| formula | space group | case | functional | remark | result | measured |
|---|---|---|---|---|---|---|
| Bi4Si3O12 | I-43d | - | r2SCANh | - | bulk modulus B_0 65 GPa | - |
| zinc-blende GaSb | F-43m | on the r2SCAN+rVV10 structure | PBE0 | - | calculated direct band gap 1.42 eV | band gap = 0.72 eV (sphalerite) |
| La4Cu6MnS10 | P-1 | - | BEEF-vdW | - | magnetic moment 0.24 μB/atom | - |
| hexagonal W5B21 | P63/m, hexagonal | - | vdW-DF-cx | - | bulk modulus B_0 287 GPa | - |
| monoclinic EuPO4 | P21/c, monoclinic | - | rev-vdW-DF2 | - | magnetic moment 1.00 μB/atom | - |
| cubic V2CuS4 | Fd-3m, cubic | - | OFR2 | - | a-axis length 9.765 Å | a = 9.8 Å (cubic spinel) |
| zinc-blende AlP | - | - | r2SCANh | - | TO phonon wavenumber at the Brillouin zone centre 443 1/cm | zone-centre TO phonon = 54.5 meV (zincblende) |
| rock-salt LiBr | - | - | HSE06 | - | ΔE_f -1.67 eV atom⁻¹ | formation enthalpy = -83.7 kcal/mol (single crystal, 298 K) |
| orthorhombic ZnHo2BaO5 | Pnma, orthorhombic | on the r2SCAN+rVV10 structure | r²SCAN | of the electrons alone, at long wavelengths | index of refraction (n) 2.05; Δn 0.0202 | - |
| olivine Cd2GeO4 | - | - | HSE06 | - | calculated energy band gap 2.83 eV | optical gap = 3.15 eV (taken as an indirect transition, at an unstated temperature, from photoelectrolysis spectra) |
| demicheleite-(Cl) (BiSCl) | Pnma | - | PBE0 | it relaxed far from the starting structure | ΔE_f -0.69 eV atom⁻¹ | formation enthalpy = -208 kJ/mol (give or take 0.023, at 298 K, from decomposition pressures) |
| trigonal CaO2H2 | P-3m1, trigonal | - | r2SCAN0 | - | calculated direct band gap 7.16 eV | - |
| D022 Al3V | - | - | r2SCAN+D4 | - | volume 14.3 A^3/atom | - |
| monoclinic CeTl2P2S7 | P21/c, monoclinic | - | optB88-vdW | - | ΔE_f -0.80 eV atom⁻¹ | - |
| Li2SiO3 | Cmc21 | on the r2SCAN structure | evGW0 | - | calculated direct band gap 9.74 eV | - |
| SrHI3O9 | P21/c | on the r2SCAN structure | r2SCAN with spin-orbit coupling | - | calculated direct band gap 3.64 eV | - |
| tarapacaite (CrK2O4) | - | - | revTPSS | - | ΔE_f -1.98 eV atom⁻¹ | formation enthalpy = -1414 kJ/mol, or -2.094 eV/atom |
| tetragonal Pb2CsBr5 | - | - | BLYP | - | a-axis length 8.919 Å; lattice constant c 16.772 Å | a = 8.476, c = 15.197 Å (powder XRD) |
| tetragonal Be12Ti | I4/mmm, tetragonal | - | r2SCAN0 | - | volume 8.5 A^3/atom | - |
| AlB2-type ZrB2 | - | - | rVV10 | - | a-axis length 3.175 Å; lattice constant c 3.570 Å | a = 3.169, c = 3.531 Å (C32 (AlB2 type)) |
| Cu2MnIn | Fm-3m | - | r²SCAN | - | ΔE_f -0.06 eV atom⁻¹ | - |
| monoclinic SbTeI | C2/m, monoclinic | on the r2SCAN+rVV10 structure | evGW0 | - | calculated energy band gap 1.47 eV | SbTeI (phase not stated): optical gap = 1.28 eV (in the basal plane, E perpendicular to c) |
| monoclinic BiRbGeS4 | P21/c, monoclinic | - | BLYP | it relaxed far from the starting structure | ΔE_f -0.65 eV atom⁻¹ | - |
| orthorhombic Eu3Sb4S9 | Pnma, orthorhombic | - | PBE+D3 | - | ΔE_f -1.07 eV atom⁻¹ | - |
| hexagonal Lu5Ge3 | P63/mcm, hexagonal | - | PET-OMATPES (a learned potential that was trained on r2SCAN), at its own relaxed structure and not DFT's | - | volume 22.7 A^3/atom | - |
| triclinic Fe2B2O5 | P-1, triclinic | - | r²SCAN | - | cohesive energy 5.98 eV atom⁻¹ | - |
| enargite-type Cu3PS4 | - | on the r2SCAN structure | HSE06 | - | calculated energy band gap 2.24 eV | - |
| orthorhombic NaInTe2O6 | Pbca, orthorhombic | - | HSE06 | - | calculated direct band gap 4.40 eV | - |
| marcasite-type OsP2 | Pnnm, orthorhombic | - | vdW-DF2 | - | volume 16.3 A^3/atom | volume = 14.45 Å³/atom (120 K, diffraction) |
| gamma AlTi | - | - | revPBE+D3 | - | bulk modulus B_0 128 GPa | AlTi (γ, P4/mmm): bulk modulus = 111 GPa |
| CuCd(SeO3)2 | P21/c | - | r2SCANh | - | calculated energy band gap 3.25 eV | - |
| β-Na2S2 | - | - | PBE0 | - | a-axis length 4.477 Å; lattice constant c 10.273 Å | a = 4.494, c = 10.228 Å (X-ray rotation and powder photographs) |